Calculated properties

In the lab, Fe2Lu (Fd-3m) shows an ordered moment of 1.69 μB (polycrystal, for Fe, 4.2 K, 57Fe spin-echo NMR). We ran revPBE on C15 Fe₂Lu and found that its μ_spin(Lu) is 0.29 Bohr magnetons and its μ_spin(Fe) is 1.97 Bohr magnetons.